Calculated properties

Q: What does r²SCAN give for tetragonal Ba2SbTaO6 (P4/mmm)?
A: The unit cell dimension a is 4.203 Å, the unit-cell parameter c is 8.535 Å, the theoretical density is 7.415 g cm⁻³ and the mean nearest-neighbor separation is 2.230 Å.

Task: estimate the PBEsol result for trigonal ordered Ga0.5Al0.5Sb0.75P0.25 (P3m1).
Answer: unit cell dimension a 4.206 Å, unit-cell parameter c 13.88 Å, theoretical density 4.607 g cm⁻³, mean nearest-neighbor separation 2.540 Å, shortest Al–neighbor distance in the first coordination shell 2.506 Å and maximum first-shell Al–neighbour separation r_max 2.682 Å

Task: estimate the PBE result for tetragonal Hf2N (P42/mnm) (+3% uniaxial strain along [001]).
Answer: unit cell dimension a 5.309 Å, unit-cell parameter c 3.352 Å, theoretical density 13.04 g cm⁻³, mean nearest-neighbor separation 2.214 Å, shortest N–neighbor distance in the first coordination shell 2.214 Å and maximum first-shell N–neighbour separation r_max 2.276 Å

Task: estimate the PBEsol result for BaMnSb2 (I4/mmm) (-0.75% uniaxial strain along [001]).
Answer: unit cell dimension a 4.396 Å, unit-cell parameter c 23.73 Å, theoretical density 6.310 g cm⁻³, mean nearest-neighbor separation 2.998 Å, shortest Sb–neighbor distance in the first coordination shell 2.683 Å and maximum first-shell Sb–neighbour separation r_max 3.109 Å
As measured, unstrained BaMnSb2 (I4/mmm) has a = 4.53, c = 24.34 Å (diffraction).

Q: What does PBE give for monoclinic ordered Zn0.5Cd0.5Sn2O3 (Cm)?
A: The unit cell dimension a is 9.898 Å, the b is 5.492 Å, the unit-cell parameter c is 8.595 Å, the theoretical density is 5.786 g cm⁻³, the mean nearest-neighbor separation is 2.160 Å and the angle β between the conventional lattice vectors a and c is 113.1 degrees.

Task: estimate the PBE+D3(BJ) result for trigonal Se (P3221) (at 1 GPa).
Answer: unit cell dimension a 3.973 Å, unit-cell parameter c 5.143 Å, theoretical density 5.596 g cm⁻³, mean nearest-neighbor separation 2.453 Å and Se-site bond length averaged over the 6 nearest neighbours 2.897 Å
Experimentally, Se (gray (metallic), hexagonal, P3121) at ambient pressure has a density of 4.81 g/cm³ (293 K). Experimentally, Se (grey hexagonal, P3121) at ambient pressure has a = 4.366, c = 4.959 Å.

Q: What does PBEsol give for rhombohedral ordered LiTa0.5Nb0.5O3 (R-3) (-0.8% biaxial strain in the (0001) plane)?
A: The unit cell dimension a is 5.120 Å, the unit-cell parameter c is 13.80 Å, the theoretical density is 6.099 g cm⁻³, the mean nearest-neighbor separation is 1.969 Å, the shortest Li–neighbor distance in the first coordination shell is 1.966 Å and the maximum first-shell Li–neighbour separation r_max is 1.966 Å.

Q: What does PBE give for orthorhombic ordered Ga0.75Al0.25P0.75As0.25 (Amm2) (+2.4% uniaxial strain along [100])?
A: The unit cell dimension a is 4.030 Å, the b is 7.867 Å, the unit-cell parameter c is 11.01 Å, the theoretical density is 3.845 g cm⁻³, the mean nearest-neighbor separation is 2.396 Å and the shortest P–neighbor distance in the first coordination shell is 2.375 Å.